Calculated properties

r2SCAN run on YbMnSi in Pnma finished: E_form = -0.57 eV per atom
r2SCAN run on cubic Laves phase YIr₂ finished: E_form = -0.87 eV per atom [measured: formation enthalpy -178 kJ/mol (give or take 0.029, by direct-synthesis calorimetry)]
r²SCAN+rVV10 run on La₃GaSbN₃ in P6₃/m, spin-unpolarized finished: E_form = -1.19 eV per atom
r2SCAN run on SrFeCuAs2 in I-4m2 finished: E_form = -0.64 eV per atom
r²SCAN+rVV10 run on Cs3SbO3 in P213 finished: E_form = -1.71 eV per atom
r²SCAN+rVV10 run on MnFeSe2 in Pccm finished: E_form = -0.58 eV per atom
r2SCAN run on Ag3Sb in I4/mmm finished: E_form = 0.05 eV per atom [measured: Ag3Sb (Pmm2): formation enthalpy -0.5199 kJ/mol (powder, EMF)]
optB86b-vdW run on Rb₂PdS₃ in P2₁/m finished: E_form = -0.88 eV per atom
r2SCAN run on Li₂TaNbO₄ in P-6m2 finished: E_form = -2.54 eV per atom
r²SCAN+U run on K₂FeO₃ in Cmcm finished: E_form = -1.56 eV per atom
r²SCANh run on Mg₇Al₂O₁₀ in P-1 finished: E_form = -3.05 eV per atom
r2SCAN run on HfTaBe₄C₄ in P-3m1 finished: E_form = -0.51 eV per atom
r²SCAN+U+rVV10 run on K₃Fe₄Cl₁₂ in P1 finished: E_form = -1.50 eV per atom
r2SCAN run on Li₂Hf₂As₃ in R-3m finished: E_form = -1.02 eV per atom
PBE run on Ca7Al in Fm-3m finished: E_form = 0.05 eV per atom
r2SCAN run on ZrHgSnTe in P4/nmm finished: E_form = -0.54 eV per atom
r²SCAN+rVV10 run on LiGeP in P6₃mc finished: E_form = -0.35 eV per atom
r²SCAN+U run on Sr4Fe4O11 in Cmmm finished: E_form = -2.33 eV per atom
r2SCAN run on KNaSi2O5 in P21 finished: E_form = -2.73 eV per atom
r²SCAN+rVV10 run on YAuSe₂ in Pnnm finished: E_form = -1.33 eV per atom
PBE run on rubidium hexafluoroscandate in Fm-3m finished: E_form = -3.26 eV per atom
PBE run on GdMnCl in P63/mmc finished: E_form = -1.05 eV per atom
r²SCAN+D3 run on BiSbTeSe₂ in R3m finished: E_form = -0.32 eV per atom
PBE run on dicesium cadmium tetrabromide in P2₁/m finished: E_form = -1.46 eV per atom